Computed values

α-VSr$_{2}$O$_{4}$ by r2SCAN meta-GGA => net moment 0.14 μB per atom
Sn$_{4}$Pd (Ccce) by DFT (PBEsol) => energy of formation -0.30 eV per atom [experiment: formation enthalpy = -135 kJ/mol]
ordered Mg$_{0.5}$Zn$_{0.5}$Cl$_{2}$ (Pc) by r2SCAN meta-GGA => energy of formation -1.70 eV per atom
Fe3Pt2Pd3Ni4 (P2/m) by EAM (force field) => shear modulus (Hill average) 50.42 GPa, Young's modulus (Hill average) 137.7 GPa